{"compound": "zircon-type LuPO4", "space_group": "No. 141", "system": "neutral P on the Lu site, 36-atom supercell", "lab value": "undoped LuPO4 (I41/amd): optical gap = 8.6 eV (host exciton creation energy)", "method": "HSE06@PBE", "calculated width of the largest electronic gap close to EF [eV]": 6.158, "calculated HOMO-LUMO gap [eV]": 6.158}
{"compound": "Hf2ZrCN2", "space_group": "I4mm", "system": "(110) surface, 6.8 Å film", "method": "DFT (PBEsol)", "workfunction [eV]": 2.69}
{"compound": "O2 Zr1(100)", "space_group": "P4₂/nmc", "system": "7.2 Å film", "lab value": "bulk O2 Zr1 (tetragonal, P42/nmc): band gap = 5.8 eV", "method": "revTPSS", "calculated energy band gap [eV]": 3.60}
{"compound": "Ag2 As2 Ce1(112̄0)", "space_group": "P3̄m1", "system": "6.5 Å film", "method": "DFT (PBE)", "average nearest-neighbor distance [Å]": 2.697, "film thickness (nucleus to nucleus) [Å]": 4.517, "minimum atomic pair distance r_min [Å]": 2.622}
{"compound": "Al2 In2 N1 Sb3", "space_group": "Cmm2", "method": "DFT (PBE)", "remark": "doubtful", "electronic DOS in a window of about ±0.4 eV centered on the Fermi energy [states/eV per atom]": 0.268}
{"compound": "Fe1 P1 S3", "system": "neutral V(Fe) in a sheet, 30-atom cell", "method": "HSEsol", "CBM depth below vacuum [eV]": 4.36}
{"compound": "Ge4 S1 Te3", "space_group": "Cm", "system": "Sb(S), 1 in 4", "method": "r2SCAN meta-GGA", "a [Å]": 12.07, "lattice constant b [Å]": 8.122, "c-axis length [Å]": 4.418, "⟨d⟩ from the doped site to its 3 NNs [Å]": 2.757, "relative change in volume per atom [%]": 1.005}
{"compound": "Cr2 O8 Pb1 Sn1", "space_group": "Immm", "method": "DFT (PBEsol)", "electronic DOS in a window of about ±0.4 eV centered on the Fermi energy [states/eV per atom]": 0.341, "spin polarization near the Fermi level [%]": 99.55, "maximum local spin moment [Bohr magnetons]": 2.025, "PbCrO₄–SnCrO₄ mixing energy (Cmmm endmembers as reference) [meV atom⁻¹]": 5.394}
{"compound": "PbSiGe6", "space_group": "Amm2", "method": "DFT (PBE)", "electronic DOS in a window of about ±0.4 eV centered on the Fermi energy [states/eV per atom]": 0.114, "SiGe₃–PbGe₃ mixing energy (Cmcm endmembers as reference) [meV atom⁻¹]": 52.75}
{"compound": "Cl1 N1 Os2 P2(010)", "space_group": "Pc", "system": "16.8 Å film", "method": "DFT-LDA", "workfunction [eV]": 5.41}
{"compound": "B2 La3 N3 Ni2(100)", "space_group": "I4/mmm", "system": "5.6 Å film", "method": "DFT (PBEsol)", "specific surface energy [J/m^2]": 1.73}
{"compound": "tetragonal WSi₂(001)", "system": "7.9 Å film", "method": "DFT (PBEsol)", "electronic DOS in a window of about ±0.2 eV centered on the Fermi energy [states/eV per atom]": 0.607}
{"compound": "Ni1 Ti1(010)", "space_group": "P2₁/m", "system": "7.9 Å film", "method": "DFT (PBEsol)", "average nearest-neighbor distance [Å]": 2.428, "film thickness (nucleus to nucleus) [Å]": 5.827, "minimum atomic pair distance r_min [Å]": 2.426}
{"compound": "rutile GeO₂(001)", "space_group": "P4₂/mnm", "system": "8.7 Å film", "lab value": "bulk GeO2 (rutile, P42/mnm): band gap = 4.6 eV (single crystal, spectroscopic ellipsometry)", "method": "HSE06@PBE", "calculated energy band gap [eV]": 2.04}
{"compound": "Mo1 S4 Zr1", "space_group": "P6̄m2", "method": "optB88-vdW", "remark": "doubtful", "electronic DOS in a window of about ±0.4 eV centered on the Fermi energy [states/eV per atom]": 0.177}
{"compound": "spinel ZnNi₂O₄", "method": "DFT-LDA", "magnetic moment [Bohr magnetons per atom]": 0.27}